Computed values

With DFT (r2SCAN), we obtain for Ba4CoNbO8 (Cmmm) a magnetic moment of 0.0 μB per atom. With DFT (PBEsol), we obtain for Fe3Si (Fm-3m) a volume of 11 Å³ per atom. Experimentally, it has a volume of 11.24 Å³/atom (diffraction). With BLYP, we obtain for AuIr (Pm3̄m, No. 221) (remark: doubtful) a mean Fermi velocity of 3.258 10⁵ m/s. Calculations on Cs2LiInCl6 (R-3m) (-0.8% biaxial strain in the (0001) plane) with HSE06@PBE yield a calculated smallest direct gap of 4.742 eV.